Simulation summary

PBEsol run on Li2CuO2 in Immm finished: magnetization M = 0.20 μB/atom; vs expt.: saturation moment per atom 0.198 μB (single crystal, in a saturating field, 1.45 K, pulsed-field magnetization to 60 T)